PBEsol predicts that NbSi$_{5}$C$_{3}$Ge$_{3}$ (P3m1) (remark: doubtful: it includes the strain energy of another functional's geometry) has an enthalpy of formation of 0.1 eV per atom.
PBE gives Mg$_{10}$GeBi (C2) (at 3 GPa) a calculated energy gap of 0.0 eV.
r2SCAN predicts that CsLaSn$_{2}$S$_{6}$ (P4/mmm) has a DOS near E$_{F}$ (about ±0.2 eV) of 0.148 states/eV per atom.
When FeO (Fm-3m) is measured, a = 4.29 Å (NaCl type (B1), 299 K) and the density is 5.88 g/cm³ (wustite). PBEsol gives FeO (Fm$\bar{3}$m) a lattice parameter a of 4.241 Å, a ρ of 6.256 g cm⁻³, a mean distance to the closest neighbouring atom of 2.121 Å, a minimum distance from Fe to its nearest neighbors of 2.121 Å and a d$_{max}$ from Fe to its first coordination shell of 2.121 Å.
PW91 gives Co2Ni2Al3 (R-3m) (+1.2% biaxial strain in the (0001) plane) a DOS near E$_{F}$ (about ±0.2 eV) of 1.065 states/eV per atom, a DOS spin polarization near E$_{F}$ of -47.40 % and a largest atomic spin magnetic moment of 1.284 μB.
PBEsol gives WTiSi$_{2}$ (Pmc2$_{1}$) (-2% uniaxial strain along [001]) a d$_{max}$ from W to its first coordination shell of 2.583 Å and a ⟨ε$_{⊥}$⟩ of 0.681 %.
r2SCAN gives ordered Zr$_{0.5}$Hf$_{0.5}$O$_{2}$ (P2/c) an atomic volume of 14 Å³ per atom.
PET-MAD-S 1.6 (machine-learned potential) predicts that an isolated sheet of ScInNb$_{2}$S$_{4}$Se$_{4}$ (+2% biaxial strain in its plane) has a ΔE vs. the undeformed cell of 5.641 meV atom⁻¹ and an average in-plane stress (tensile positive) of 1.120 N/m.
PBE gives rock-salt ScBi an atomic volume of 28 Å³ per atom.
GW (G₀W₀@PBE) gives CuPt-ordered Ga$_{0.5}$Al$_{0.5}$As a calculated energy gap of 1.7 eV.
PBE gives ordered CuGa$_{0.5}$Al$_{0.5}$Te$_{2}$ (I$\bar{4}$) (+2.4% uniaxial strain along [100], other dimensions held) a conduction-band effective mass of 0.06 mₑ.
r2SCAN predicts that ordered Al$_{1.5}$Ga$_{0.5}$O$_{3}$ (Cm) (-1.5% biaxial strain in the (010) plane) has a ΔE vs. the undeformed cell of 6.098 meV atom⁻¹ and an average in-plane stress (σ$_{xx}$ + σ$_{yy}$)/2 (tensile > 0) of -6.829 GPa.
In experiments on unstrained Cu2MnSnS4 (I-42m), the saturation moment per atom is 0.5875 μB (in a saturating field, 1.4 K, vibrating-sample magnetometry). LDA gives stannite Cu$_{2}$MnSnS$_{4}$ (I$\bar{4}$2m) (+1.5% biaxial strain in the (001) plane) a net magnetization of 0.6 μ_B/atom.
PET-OMat-S (machine-learned potential) gives Ga3PAsSb (Imm2) (on the lattice of In3PAsSb) (remark: without LO-TO splitting) a highest-frequency Γ mode without LO–TO splitting of 246 cm^-1.
As measured, Ga2Se3 (Cc) at ambient pressure has a volume of 24.56 Å³/atom (diffraction). PBE predicts that Ga2Se3 (R-3c) (at 0.5 GPa) has an atomic volume of 23 Å³ per atom.
PBEsol gives Ga$_{2}$AlAs$_{3}$ (Imm2) (+0.8% uniaxial strain along [010]) a directionally averaged hole effective mass (harmonic mean) of 0.094 mₑ.